Calculated properties

GePt7 (No. 225), neutral germanium-on-platinum antisite defect (next to 12 Pt), 32-atom cell, Pt-rich / PBEsol / defect formation energy 0.7 eV
GaLaOS2 (No. 57) / HSE06 / calculated widest gap near the Fermi level 3.046 eV / calculated gap between filled and empty levels 3.046 eV; vs experiment: band gap = 3.0 eV (diffuse reflectance)
Sn2HgBi2 (P-1) / LDA / density of states within about 0.2 eV of the Fermi level 0.463 states/eV per atom
Fe3MnNi4 (No. 10), neutral iron vacancy (next to 3 Fe, 1 Mn and 8 Ni), 32-atom cell / BEEF-vdW / density of states within about 0.4 eV of the Fermi level 0.993 states/eV per atom / spin polarisation near the Fermi level -13.29 % / net spin moment of the cell 47.21 μB / largest spin moment on one atom 3.183 μB
F4MnZn (No. 14), (010) slab, 7.2 Å film / LDA+U (remark: not the ground state; doubtful: it includes the strain energy of another functional's geometry) / surface energy 0.9 J/m2
CoRuSi2Ti2 (No. 31), (100) slab, 5.7 Å film / PBEsol / work function 4.6 eV
AsIn5N2Sb2 (No. 8), (010) slab, 4.0 Å film / r2SCAN / ionization energy 5.3 eV
Al3P2As (P3m1) / r2SCAN / lattice constant a 3.917 Å / lattice constant c 9.596 Å